Calculated properties

Q: What does vdW-DF2 give for CoTiO3 [R-3]?
A: The formation energy is -2.43 eV/atom.
As measured, it has a formation enthalpy of -1207.5 kJ/mol, or -2.503 eV/atom (trigonal, 298 K).

Task: estimate the GGA-PBE result for cubic Laves phase GdFe₂.
Answer: spin moment of Gd 7.31 μB and spin moment of Fe 2.12 μB

Task: estimate the SCAN result for rock-salt BaTe.
Answer: formation energy -2.04 eV/atom
As measured, it has a formation enthalpy of -269.6 kJ/mol.

Q: What does revTPSS give for monoclinic TlCr₅Se₈ (thallium chromium selenide) [C2/m]?
A: The net magnetic moment is 0.21 μB/atom.

Task: estimate the DFT-LDA result for TlCl [Pm-3m] (remark: of the electrons alone, at long wavelengths).
Answer: refractive index 2.52 and birefringence 0.000
In experiments on TlCl (Pm-3m), the refractive index is 2.247 (at 589 nm).

Task: estimate the vdW-DF3-opt2 result for Cs2AgVS4 [Fddd].
Answer: lattice constant a 5.782 Å, lattice constant b 13.894 Å and lattice constant c 23.835 Å
Measurements on it find a = 5.846, b = 13.943, c = 24.241 Å (diffraction, on the paper's own axes).

Q: What does r²SCAN give for tetragonal TbPO₄ [I4₁/amd] (remark: the highest of several in any direction)?
A: The LO phonon at Γ is 1183 cm⁻¹.

Q: What does vdW-DF-cx give for monoclinic K₂Sn₂S₅ (potassium tin sulfide) [C2/c]?
A: The lattice constant a is 11.040 Å, the lattice constant b is 7.752 Å, the lattice constant c is 11.597 Å and the cell angle β is 108.02 degrees.